Computed values

WMo3S5Se3 (Cm), Re substituting for Mo (site 1 of 3), 1 in 6 by PBE+D3(BJ) -> computed max. energy gap near EF 0.602 eV, computed HOMO-LUMO energy gap ΔEHL 0.000 eV
Mg6S2Se3Te (P3m1), neutral Se vacancy (site 3 of 3), 48-atom cell by LAK -> computed max. energy gap near EF 2.029 eV, computed HOMO-LUMO energy gap ΔEHL 2.029 eV
Sn3Ge3N8 (P-6), S substituting for N (next to 3 Sn), 1 in 16 by GGA-PBEsol -> computed max. energy gap near EF 0.312 eV, computed HOMO-LUMO energy gap ΔEHL 0.000 eV
SnGeO4 (Pmn2_1), neutral oxygen-site vacancy (VO) (next to 2 Ge and 1 Sn), supercell size: 24 atoms by HSE06@PBE -> computed max. energy gap near EF 1.665 eV, computed HOMO-LUMO energy gap ΔEHL 1.665 eV
yttrium monoaluminate (R32), neutral aluminum-site vacancy (VAl), supercell size: 40 atoms by PBE0 -> computed max. energy gap near EF 4.298 eV, computed HOMO-LUMO energy gap ΔEHL 1.372 eV, M_tot per cell 3 Bohr magnetons, maximum spin magnetic moment on a single atom 0.545 Bohr magnetons
InAl3O6 (R3), neutral indium-site vacancy (VIn), supercell size: 40 atoms by PBE0 -> computed max. energy gap near EF 3.518 eV, computed HOMO-LUMO energy gap ΔEHL 1.607 eV, M_tot per cell 3 Bohr magnetons, maximum spin magnetic moment on a single atom 0.636 Bohr magnetons
monoclinic zirconium(IV) oxide, titanium on the zirconium site (TiZr), 1 of 8 replaced by optB88-vdW+U -> computed max. energy gap near EF 3.473 eV, computed HOMO-LUMO energy gap ΔEHL 3.473 eV [experiment: undoped ZrO2 (P21/c): band gap = 5.5 eV]
GST-124, neutral tellurium-site vacancy (VTe) (next to 3 Ge and 3 Sb) in a sheet, supercell size: 28 atoms by PBE0@PBE -> computed max. energy gap near EF 1.068 eV, computed HOMO-LUMO energy gap ΔEHL 1.068 eV
chalcopyrite silver selenogallate (I-42d), sulfur on the selenium site (SSe), 1 of 20 replaced by PBE+D3(BJ) -> computed max. energy gap near EF 0.578 eV, computed HOMO-LUMO energy gap ΔEHL 0.578 eV [experiment: undoped AgGaSe2 (chalcopyrite, I-42d): band gap = 1.74 eV (direct)]
ZrSnS4 (P-3m1) by r2SCAN+rVV10 -> computed max. energy gap near EF 1.023 eV, computed HOMO-LUMO energy gap ΔEHL 1.023 eV
AlB5N6 (R3) by HSE06@PBE -> computed max. energy gap near EF 6.612 eV, computed HOMO-LUMO energy gap ΔEHL 6.612 eV
parascandolaite (potassium trifluoromagnesate), cesium on the potassium site (CsK), 1 of 7 replaced by r2SCAN+D4 -> computed max. energy gap near EF 8.336 eV, computed HOMO-LUMO energy gap ΔEHL 8.336 eV
W2Mo2S7Se (Pm), neutral tungsten on the molybdenum site (WMo) (next to 5 S and 1 Se), supercell size: 24 atoms by HSE03 -> computed max. energy gap near EF 1.172 eV, computed HOMO-LUMO energy gap ΔEHL 1.172 eV
thorium oxide selenide (P4/nmm), sulfur on the selenium site (SSe), 1 of 8 replaced by GGA-PBEsol -> computed max. energy gap near EF 0.622 eV, computed HOMO-LUMO energy gap ΔEHL 0.622 eV [experiment: undoped ThOSe (P4/nmm): band gap = 1.65 eV (single crystal, single-crystal optical absorption)]
demicheleite-(Cl) (BiSCl) (Pnma) by HSE06@PBE -> computed max. energy gap near EF 2.414 eV, computed HOMO-LUMO energy gap ΔEHL 2.414 eV [experiment: band gap = 1.89 eV (SbSI type)]
MgZnO2 (Cm), neutral magnesium-site vacancy (VMg) (site 2 of 3), supercell size: 36 atoms by GGA-PBEsol -> computed max. energy gap near EF 1.814 eV, computed HOMO-LUMO energy gap ΔEHL 0.000 eV [experiment: Mg0.5Zn0.5O (alloy): band gap = 4.5 eV (film)]
Cd2SiGeAs4 (I-4) by r²SCAN -> computed max. energy gap near EF 0.564 eV, computed HOMO-LUMO energy gap ΔEHL 0.564 eV
Zn8S7Se (P3m1) by GGA-PBE -> computed max. energy gap near EF 1.472 eV, computed HOMO-LUMO energy gap ΔEHL 1.472 eV
K3TaNb2O9 (Cm), nitrogen on the oxygen site (NO) (site 6 of 6), 5.56% N doping by r²SCAN (remark: doubtful) -> computed max. energy gap near EF 0.870 eV, computed HOMO-LUMO energy gap ΔEHL 0.679 eV
LiNbO3-type lithium metatantalate, neutral lithium on the tantalum site (LiTa), supercell size: 40 atoms by mBJ -> computed max. energy gap near EF 4.674 eV, computed HOMO-LUMO energy gap ΔEHL 0.000 eV [experiment: undoped LiTaO3 (R3c): band gap = 4.5 eV (UV absorption edge)]
MgCdIn4O8 (F-43m), hydrogen on the oxygen site (HO) (next to 1 Cd and 3 In), 12.5% H doping by GGA-PBEsol -> computed max. energy gap near EF 2.423 eV, computed HOMO-LUMO energy gap ΔEHL 0.000 eV
hafnium(IV) selenide, freestanding sheet by GGA-PBEsol -> computed max. energy gap near EF 0.424 eV, computed HOMO-LUMO energy gap ΔEHL 0.424 eV
TiSiO4 (Cmmm), N substituting for O (next to 1 Si and 2 Ti), 1 in 16 by HSEsol (remark: doubtful) -> computed max. energy gap near EF 1.650 eV
PbAl2SnO6 (R3) by LDA (VWN) -> computed max. energy gap near EF 1.236 eV, computed HOMO-LUMO energy gap ΔEHL 1.167 eV
SnSi4C5 (P3m1), phosphorus on the carbon site (PC) (site 4 of 5), 1 of 15 replaced by GGA-PBE -> computed max. energy gap near EF 0.889 eV, computed HOMO-LUMO energy gap ΔEHL 0.000 eV
Ge3Si3N8 (C2) by optB88-vdW -> computed max. energy gap near EF 3.032 eV, computed HOMO-LUMO energy gap ΔEHL 3.032 eV
Ga2CS (P3m1), Si substituting for Ga (3-fold site), under +2% of biaxial strain in the (0001) plane (on the ordered crystal's own axes), 1 in 18 by B3LYP (remark: doubtful: the k-mesh, or the interpolation on it, may be too coarse) -> computed max. energy gap near EF 1.365 eV, computed HOMO-LUMO energy gap ΔEHL 0.299 eV, M_tot per cell 1 Bohr magnetons, maximum spin magnetic moment on a single atom 0.039 Bohr magnetons
RhAlO3 (P6_3/mmc) by HSE -> computed max. energy gap near EF 3.849 eV, computed HOMO-LUMO energy gap ΔEHL 3.849 eV
InAlP2 (Cm), zinc on the indium site (ZnIn) (site 3 of 3), 11.1% Zn doping by r²SCAN -> computed max. energy gap near EF 1.819 eV, computed HOMO-LUMO energy gap ΔEHL 0.000 eV [experiment: Al0.5In0.5P (alloy, F-43m): smallest direct gap = 2.61 eV (film, 6e+17 carriers per cm³, p-type cladding layer in laser structure, photoreflectance)]
YScGa4N6 (Cm) by HSE -> computed max. energy gap near EF 3.962 eV, computed HOMO-LUMO energy gap ΔEHL 3.962 eV
CdZnS2 (R3m), neutral Cd vacancy, 28-atom cell by LDA (remark: doubtful: the moment doesn't fit the electron count, so bands are partly filled on this k-mesh) -> computed max. energy gap near EF 1.156 eV, computed HOMO-LUMO energy gap ΔEHL 0.000 eV
Mg2ZrO4 (Imma), neutral oxygen-site vacancy (VO) (next to 2 Mg and 2 Zr), supercell size: 28 atoms by HSE06@PBE -> computed max. energy gap near EF 2.971 eV, computed HOMO-LUMO energy gap ΔEHL 2.176 eV